1. ordered GaP0.5As0.25Sb0.25 (P2221), N substitutional on P (site 1 of 2), 1 of 8 replaced: r²SCAN+D3(BJ)-ATM calculated energy of the lowest unoccupied state relative to the highest occupied state 0.000 eV
2. ordered Sc0.5Al0.5N (P2/m), neutral N vacancy (site 3 of 4), 32 atoms per supercell: LDA calculated energy of the lowest unoccupied state relative to the highest occupied state 0.000 eV
3. WMnBa2O6 (I4/mmm): HISS (remark: not the ground state) calculated energy of the lowest unoccupied state relative to the highest occupied state 2.962 eV, largest on-site spin moment 4.423 μ_B [measured: WMnBa2O6 (cubic double perovskite, Fm-3m): ordered moment = 4.5 μB (for Mn, 2 K, neutron powder diffraction)]
4. ScYLa2O6 (R3), Ti substitutional on La (site 2 of 2), 1 of 6 replaced: HSE12 calculated energy of the lowest unoccupied state relative to the highest occupied state 3.608 eV, total spin moment per cell 1 μ_B, largest on-site spin moment 0.843 μ_B
5. Sr2HgPBi (P21/m), neutral Sr vacancy (3-fold site), 30 atoms per supercell: HSE06 calculated energy of the lowest unoccupied state relative to the highest occupied state 0.000 eV
6. ordered In0.25Al0.75P0.5Sb0.5 (Cmm2), neutral Sb antisite on the In site, 32 atoms per supercell: PBEsol calculated energy of the lowest unoccupied state relative to the highest occupied state 0.172 eV
7. Ge9Si5 (Cm), neutral Ge vacancy (site 1 of 9), 42-atom cell: HSE06 (remark: doubtful: the moment doesn't fit the electron count, so bands are partly filled on this k-mesh) calculated energy of the lowest unoccupied state relative to the highest occupied state 0.000 eV, total spin moment per cell 0.500 μ_B, largest on-site spin moment 0.127 μ_B
8. In3GaPSb3 (P1), neutral Ga-on-Sb antisite (next to 4 In), 32-atom cell: OFR2 calculated energy of the lowest unoccupied state relative to the highest occupied state 0.000 eV
9. Pb6SSe4Te (P1), neutral Te-on-Se antisite (site 4 of 4), 36-atom cell: PBEsol calculated energy of the lowest unoccupied state relative to the highest occupied state 0.196 eV, calculated largest spacing between adjacent energy levels near the Fermi level 0.274 eV
10. ordered In0.625Ga0.375P0.5As0.5 (R3m), Sb substitutional on P (site 3 of 4), 1 of 12 replaced: SOGGA calculated energy of the lowest unoccupied state relative to the highest occupied state 0.000 eV
11. Mo3S2SeTe3 (Cm), Fe substitutional on Mo (next to 1 S, 2 Se and 3 Te), 1 of 15 replaced: r²SCAN+rVV10 calculated energy of the lowest unoccupied state relative to the highest occupied state 0.173 eV
12. Sn4Zn4Ag8S4Te11I (P1): PBEsol calculated energy of the lowest unoccupied state relative to the highest occupied state 0.000 eV, calculated largest spacing between adjacent energy levels near the Fermi level 0.256 eV
13. ordered Sn0.375Ge0.375Si0.25 (Pmm2), C substitutional on Si (next to 2 Ge and 2 Sn), 1 of 8 replaced: HSE06 (remark: doubtful: the cell isn't fully relaxed) calculated energy of the lowest unoccupied state relative to the highest occupied state 0.090 eV
14. ordered AlP0.2As0.2Sb0.6 (R3m), neutral Al vacancy (next to 4 Sb), 40 atoms per supercell: LDA calculated energy of the lowest unoccupied state relative to the highest occupied state 0.000 eV
15. HgCu2GeS3Se (Cm), I substitutional on Se, 1 of 4 replaced: r2SCAN calculated energy of the lowest unoccupied state relative to the highest occupied state 0.000 eV
16. marcasite FeS2 (Pnnm), neutral Fe self-interstitial, 24 atoms per supercell: PBEsol calculated energy of the lowest unoccupied state relative to the highest occupied state 0.000 eV